Computed values

## Sr₂SiS₄ (space group Ama2, orthorhombic), neutral V_{S} defect (3-fold site), 28-atom cell
HSE results
theoretical widest gap near the Fermi level: 3.098 eV
theoretical gap between filled and empty levels: 3.098 eV
expt.: undoped Sr2SiS4 (monoclinic P21/m): band gap = 4.35 eV (powder, diffuse reflectance)

## CaBe₂N₂ (calcium beryllium nitride) (space group I4/mcm, tetragonal), (100) facet, 8.3 Å film
r²SCAN results
ionization energy: 5.10 eV

## Sc2CoGa (space group Fm-3m), (110) surface, 9.0 Å film
r²SCAN results
remark: not the ground state
net moment: 0.15 μB/atom

## In₂Ga₃Al₃P₈ (indium gallium aluminum phosphide) (space group Pm, monoclinic), Si_{Al} defect (site 2 of 3), 1 in 6
PET-OMat-S (machine-learned potential) results
substitution energy: 1.37 eV

## SrNiTeO6 (space group P312), (11-20) surface, 10.0 Å film
r²SCAN+rVV10 results
remark: doubtful: the cells may be in different spin or electronic states, so their differences needn't come from the stated change
surface energy: 1.64 J/m2

## Ta-Ru-Pt compound TaRuPt₂ (space group P4/mmm, tetragonal), neutral Pt_{Ru} defect, 32-atom cell, from the pure elements
HSE results
remark: doubtful: it includes the strain energy of another functional's geometry
defect formation energy: -0.38 eV

## Zr2Pd4ZnAl (space group P-3m1)
PET-OMat-S (machine-learned potential) results
lowest optical phonon at the zone centre (negative if imaginary): 73.35 cm⁻¹

## Co-Cu compound CoCu₈ (space group I4/mmm, tetragonal), (001) facet, 3.6 Å film
r²SCAN results
surface energy: 1.78 J/m2

## Ti3GeC (space group Cmcm), (110) surface, 6.0 Å film
DFT-LDA results
remark: doubtful: it includes the strain energy of another functional's geometry
surface energy: 2.83 J/m2

## Mn₅NiS₈ (manganese nickel sulfide) (space group I4̄m2, tetragonal), Co_{Mn} defect (6-fold site), 1 in 10
GAM results
density of states within about 0.4 eV of the Fermi level: 0.491 states/eV per atom
spin polarisation near the Fermi level: 39.96 %
net spin moment of the cell: 13.89 μB
largest spin moment on one atom: 3.788 μB

## YFe6Ga6 (space group Immm), neutral Ga vacancy (site 3 of 3), 26-atom cell, from the pure elements
MS0 results
remark: doubtful: it includes the strain energy of another functional's geometry
defect formation energy: 2.80 eV

## Fe-Ni-Al-Ga compound Fe₆Ni₈AlGa (space group Cmmm, orthorhombic)
r²SCAN results
density of states within about 0.4 eV of the Fermi level: 0.599 states/eV per atom
spin polarisation near the Fermi level: -47.89 %
shear modulus (Hill average): 81.17 GPa
Young's modulus (Hill average): 212.5 GPa
largest spin moment on one atom: 3.044 μB
energy of mixing from Fe3Ni4Ga and Fe3Ni4Al in the I4/mmm structure: 0.740 meV/atom